Simulation summary

Q: What does TASK give for ScGaAlN3 (I4mm) (+3% biaxial strain in the (110) plane)?
A: The computed minimum direct band gap is 1.692 eV.

Q: What does GGA-PBEsol give for NiAgCu2 (P2/m)?
A: The density of states N(E) averaged over approximately EF ± 0.2 eV is 0.539 states/eV per atom, the average vF is 4.798 10⁵ m/s, the Voigt–Reuss–Hill shear modulus is 56.34 GPa, the isotropic Young's modulus in the Voigt–Reuss–Hill (VRH) scheme is 151.8 GPa, the orientationally averaged unscreened plasma frequency is 5.854 eV and the ρ0λ averaged over transport directions is 8.679 10⁻¹⁶ Ω m².

Task: estimate the BEEF-vdW result for ScPd2Cu (P4/mmm).
Answer: formation energy per atom -0.68 eV/atom

Task: estimate the r²SCAN result for Ta2Mo2CN3 (Pm).
Answer: volume 10.5 Å³ per atom

Task: estimate the PET-OMat-S (machine-learned potential) result for RhAl3 (P63/mmc).
Answer: formation energy per atom -0.64 eV/atom

Task: estimate the r²SCAN result for Mg3Y6Cu2Ni (Cmmm) (-0.5% biaxial strain in the (010) plane).
Answer: density of states N(E) averaged over approximately EF ± 0.4 eV 0.704 states/eV per atom, energy difference ΔE with respect to the unstrained lattice 0.325 meV per atom and average in-plane stress (tensile positive) -0.389 GPa

Q: What does RPA@r²SCAN give for PtPdAl2 (Fm-3m)?
A: The formation energy per atom is -0.96 eV/atom.

Q: What does r²SCAN give for magnesium boronitride (P4/mmm) (remark: doubtful)?
A: The harmonic average of the effective mass of holes over crystal directions is 0.821 mₑ.

Q: What does r²SCAN give for LaPd2Al3 (P6/mmm)?
A: The volume is 18.6 Å³ per atom.
When it is measured, the volume is 18.51 Å³/atom (diffraction).

Task: estimate the PET-OMat-S (machine-learned potential) result for CuIn2PSe2 (I-4m2).
Answer: compression modulus 55 GPa

Q: What does HSE give for Rh3AgGa2 (P2/m)?
A: The formation energy per atom is -0.55 eV/atom.

Q: What does r²SCAN give for MoIr5 (Cmmm)?
A: The a-axis lattice constant is 3.859 Å, the cell parameter along the b axis is 11.54 Å, the cell parameter along the c axis is 3.874 Å, the mass per unit volume is 20.36 g/cm³, the mean NN distance is 2.690 Å and the smallest first-neighbour distance of iridium is 2.674 Å.

Q: What does SevenNet-0 (machine-learned potential) give for BaMgInSn2 (I-4m2)?
A: The elastic constant C44 is 6.08 GPa, the Poisson's ratio (Hill) is 0.391, the aggregate compressional wave velocity VP is 2.818 km/s, the transverse acoustic velocity vT in polycrystalline form is 1.192 km/s and the ΘD (elastic) is 127.7 K.

Task: estimate the r²SCAN result for Na2O (P-3m1).
Answer: computed minimum direct band gap 1.084 eV

Q: What does GGA-PBEsol give for CsRbAl2S4 (C2) (-2% uniaxial strain along [010])?
A: The static dielectric constant ε0 is 8.5.

Task: estimate the HSE result for MnAlSi (I4/mmm).
Answer: computed bandgap energy 0.00 eV